First-principles data

| Compound | Symmetry | Case | Functional | Remark | Result | measured |
|---|---|---|---|---|---|---|
| Pt6SrB2 | P6/mmm, #191 | - | mBEEF | doubtful: it includes the strain energy of another functional's geometry | enthalpy of formation -0.6 eV/atom | - |
| GaInBP3 | P3m1, #156 | -1% [0001] uniaxial strain | r2SCAN+D3(BJ) | - | strain-induced change in total energy 1.269 meV per atom; longitudinal stress in uniaxial tension (+) or compression (−) -2.090 GPa | - |
| AlInSb2 | P-4m2 | - | PET-MAD-S 1.6+D3(BJ) (machine-learned potential) | - | directionally averaged lattice thermal conductivity κ_L at 300 K 13.18 W/m-K; 300 K lattice thermal conductivity (LTC) transverse to the c axis 13.79 W/m-K; c-axis lattice thermal conductivity at 300 K 11.96 W/m-K; κ_l,avg (300 K, no isotope scattering) 13.25 W/m-K | - |
| Zn2BeMgTe4 | P3m1, #156 | - | DFT-PBEsol | - | enthalpy of formation -0.4 eV/atom | - |
| ZrVP | I4/mmm | - | SevenNet-l3i5 (machine-learned potential) | - | lowest optical-branch frequency at the BZ center (negative for an imaginary mode) 143.6 cm^-1 | - |
| BiHAt2 | P6_3/mmc, #194 | - | r2SCAN+D3(BJ) | - | conduction-band effective mass 0.22 m₀ | - |
| MoGeO2 | C2/m, #12 | - | DFT-PBEsol | doubtful: it relaxed to a cell whose proportions differ from the given one's by over 8%; without LO-TO splitting | highest phonon wavenumber at q = 0 (without LO–TO splitting) 599 cm^-1 | - |
| NiRu2W | I4/mmm, #139 | lattice parameters set to WCo2Ni values | DFT-PBEsol | - | lowest optical-branch frequency at the BZ center (negative for an imaginary mode) 221.1 cm^-1 | - |
| LaCa2N2 | C2/m, #12 | - | hybrid DFT (HSE06) | - | calculated E_gap 0.0 eV | - |
| HfSiO4 | I4_1/amd, #141 | - | DFT-PBEsol | - | calculated E_gap 5.4 eV | HfSiO4 (amorphous): band gap 6.0 eV |
| NaSbTe2 | R3m, #160 | - | DFT-PBEsol | without LO-TO splitting | highest phonon wavenumber at q = 0 (without LO–TO splitting) 168 cm^-1 | - |
| Mg3NBi | Pm-3m | - | DFT-PBEsol | - | elastic stiffness coefficient c44 68.74 GPa; Poisson's ratio ν_H in the Hill approximation 0.202; longitudinal acoustic velocity (polycrystalline average) 5.183 km s⁻¹; S-wave velocity of the polycrystalline material 3.167 km s⁻¹; θ_D from elastic constants 405.6 K | - |
| CuPdLa2 | Amm2, #38 | - | hybrid DFT (HSE06) | - | volume 26 Å³/atom | - |
| A15 GaV3 | Pm-3n, #223 | [110]–[001] shear strain: +1.8% | DFT-PBEsol | - | calculated E_gap 0.0 eV | unstrained GaV3 (Pm-3n): band gap 0 eV (a metal, no gap) |
| Ni4PdFe | F-43m, #216 | - | DFT-PBEsol | - | density of electronic states g(E) within roughly 0.2 eV on either side of the Fermi level 1.168 states/eV per atom; degree of spin polarisation around E_F -47.82 %; Voigt–Reuss–Hill shear modulus 96.03 GPa; Young's modulus E in the Hill approximation 249.3 GPa; elastic stiffness coefficient c11 315.4 GPa; elastic stiffness coefficient c12 150.8 GPa | - |
| Zn2Cd3Se2Te3 | R3m, #160 | - | PET-OMAD-S (machine-learned potential) | - | volume 29 Å³/atom | - |
| Ag2Al2STe3 | C2 | at 1.5 GPa | SevenNet-l3i5 (machine-learned potential) | - | lowest optical-branch frequency at the BZ center (negative for an imaginary mode) 24.90 cm^-1 | - |
| Ti2PtAu | Cmmm | - | PBEsol+DMFT | - | highest long-lived on-site d-electron moment in the paramagnetic (PM) phase 0.320 Bohr magnetons; largest instantaneous d-shell magnetic moment 1.665 Bohr magnetons; quasiparticle mass enhancement 1.319 | - |
| Pt3Hf5 | P-4m2, #115 | lattice parameters set to Ti5Pt3 values | hybrid DFT (HSE06) | doubtful | density of electronic states g(E) within roughly 0.2 eV on either side of the Fermi level 0.376 states/eV per atom | - |
| Hg2As3Br | C2/c | - | DFT-PBEsol | without LO-TO splitting | highest phonon wavenumber at q = 0 (without LO–TO splitting) 258 cm^-1 | - |
| CsAu2F3 | Immm | on the lattice of CsAg2F3 | DFT (r2SCAN) | - | average nearest-neighbour interatomic distance 2.439 Å; mean bond length between the Au site and its 5 nearest neighbours 2.433 Å | - |
| K3Br2Cl | Cmcm, #63 | - | SevenNet-l3i5 (machine-learned potential) | - | volume 37 Å³/atom | - |
| CuPtYLa | Amm2, #38 | lattice parameters set to LaYPtPd values | hybrid DFT (HSE06) | - | density of electronic states g(E) within roughly 0.2 eV on either side of the Fermi level 0.612 states/eV per atom; Fermi velocity averaged over the Fermi surface 4.609 10⁵ m/s | - |
| SnAlTa | Imma, #74 | - | r2SCAN+SOC | doubtful: the cell and its end members may not have kept one structure | energy of mixing ΔE_mix (reference states: TaSn2 and TaAl2, both in space group I4/mcm) 21.62 meV per atom | - |
| Ga5N4As | Imm2 | on the lattice of Al5N4As | DFT-PBEsol | without LO-TO splitting | highest phonon wavenumber at q = 0 (without LO–TO splitting) 698 cm^-1 | - |
| GaAlY6C2 | Fm-3m, #225 | - | MACE-MPA-0 (machine-learned potential) | - | Voigt–Reuss–Hill shear modulus 61.90 GPa; Young's modulus E in the Hill approximation 148.6 GPa; elastic stiffness coefficient c11 166.8 GPa; elastic stiffness coefficient c12 40.57 GPa; elastic stiffness coefficient c44 61.09 GPa; Γ-point frequency of the computational cell's topmost phonon branch 471.0 cm^-1 | - |
| cubic perovskite AlYO3 | Pm-3m, #221 | - | DFT-PBEsol | - | B_0 214 GPa | AlYO3 (Pnma): bulk modulus 192 GPa (isothermal equation of state from diffraction to 8.8 GPa) |
| SnY6GeC2 | Fm-3m, #225 | - | hybrid DFT (HSE06) | - | enthalpy of formation -0.7 eV/atom | - |
| VAl2AsO8 | F-43m, #216 | - | AM05 | - | volume 11 Å³/atom | - |
| InAlBi2 | R3m | on the lattice of InAlSb2 | PET-MAD-S 1.6 (machine-learned potential) | without LO-TO splitting | highest phonon wavenumber at q = 0 (without LO–TO splitting) 326 cm^-1 | - |
| ZrPbF6 | Fm-3m, #225 | - | DFT-PBEsol | - | enthalpy of formation -3.2 eV/atom | - |
| inverse perovskite PbSr3O | - | under biaxial strain of +2% in the (110) plane, other dimensions fixed | DFT (r2SCAN) | doubtful: the gap is so narrow that the bands may be crossed or inverted | calculated lowest direct band-gap energy E_dir 0.051 eV | - |